* Hf2ZrCN2 in P-3m1: GGA-PBEsol formation energy per atom -1.70 eV atom⁻¹
* cubic nickel silicide (NiSi₂) in Fm3̄m, +5.4% shear strain between [001] and [110]: GGA-PBEsol calculated E_g 0.00 eV
* ordered Ge₀.₅Sn₀.₅SSe, 2D form: GGA-PBE electron affinity χ 5.59 eV
* monoclinic V-Co-Cu compound V₂Co₃Cu₃ in C2/m, -3% uniaxial strain along [001]: GGA-PBEsol first-shell Co bond distance (max.) 2.627 angstrom
* rhombohedral silver chromium selenide (AgCrSe₂) in R3m: GGA-PBE net spin moment 0.75 Bohr magnetons per atom; vs measured: saturation moment per atom = 0.7 μB (hexagonal delafossite-type, polar R3m, single crystal, in a saturating field, pulsed-field magnetization)
* cubic NaNF₆ in Fm3̄m: GGA-PBE volume 15.4 A^3/atom
* orthorhombic AlSi₂O₆ in C222: MACE-MPA-0 (machine-learned potential) formation energy per atom -2.74 eV atom⁻¹
* orthorhombic CrB₂C₂ in Pnnm: GGA-PBE cell parameter a 4.731 angstrom, lattice constant b 6.179 angstrom, c lattice constant 2.738 angstrom
* orthorhombic sodium oxide (Na₂O) in Pnma: LDA electron effective mass 0.28 m_0
* orthorhombic hafnium nickel silicide (HfNiSi₂) in Pmn2₁: GGA-PBE volume 14.2 A^3/atom
* monoclinic Au-Fe compound Au₃Fe in C2/m: EAM (force field) isotropic shear modulus μ (Hill approximation) 42.70 GPa, E_Hill 118.5 GPa, ν_H 0.388, speed of sound (longitudinal, polycrystalline) 3.664 km/s, polycrystalline transverse sound velocity 1.570 km/s, Debye temperature from elastic constants 211.8 K
* Si3Ge5 in P-43m, -0.5% biaxial strain in the (001) plane: CHGNet 0.3.0 (machine-learned potential) (remark: without LO-TO splitting) highest-frequency Γ mode without LO–TO splitting 228 cm-1